Computed values

WCO4 in F-43m, at 1.5 GPa by MACE-MPA-0 (machine-learned potential) => volume 17.6 Å³ per atom
AuSn2Sb2 in Aea2, orthorhombic by SevenNet-0 (machine-learned potential) => volume 26.9 Å³ per atom
KScNb2O6 in P4/mmm, tetragonal by DFT (r2SCAN) => volume 12.6 Å³ per atom
ordered Zr0.75Ti0.25Mn2 in P3m1, trigonal by DFT (PBE) => volume 13.9 Å³ per atom
CdSnPSb in R3m, rhombohedral, at 6 GPa by DFT (PBEsol) => volume 27.1 Å³ per atom
ZrGe2SiO8 in Cmmm, orthorhombic by DFT (PBEsol) => volume 9.8 Å³ per atom
C14 ScFe2, no spin by DFT (PBEsol) => volume 12.9 Å³ per atom; vs measured: ScFe2 (Fd-3m): volume = 14.53 Å³/atom (diffraction)
HfZrTiTe6 in P3m1, trigonal by PBE+D3(BJ) => volume 27.3 Å³ per atom
ordered Sn0.2Si0.8C in P3m1, trigonal by DFT (PBE) => volume 11.6 Å³ per atom
ordered Mg0.5Hg0.5S in R3m, rhombohedral, +1.5% biaxial strain in the (0001) plane by vdW-DF-cx => volume 25.0 Å³ per atom
ordered Cd0.5Hg0.5Se0.25Te0.75 in R3m, rhombohedral by DFT (r2SCAN) => volume 33.8 Å³ per atom
MoRuPt4Si6 in Pm, monoclinic by PET-OMat-S (machine-learned potential) => volume 14.8 Å³ per atom
ordered PbS0.5Te0.5 in R3m, rhombohedral by SevenNet-l3i5 (machine-learned potential) => volume 41.1 Å³ per atom
ordered Cd0.5Zn0.5WO4 in P2, monoclinic, -0.8% biaxial strain in the (100) plane by DFT (PBEsol) => volume 11.6 Å³ per atom
ordered KBeAs0.5Sb0.5 in P-6m2, hexagonal by PET-MAD-S 1.6 (machine-learned potential) => volume 25.3 Å³ per atom
InGaAlN3 in Cmc2_1, orthorhombic, at 2.5 GPa by MACE-MPA-0 (machine-learned potential) => volume 12.4 Å³ per atom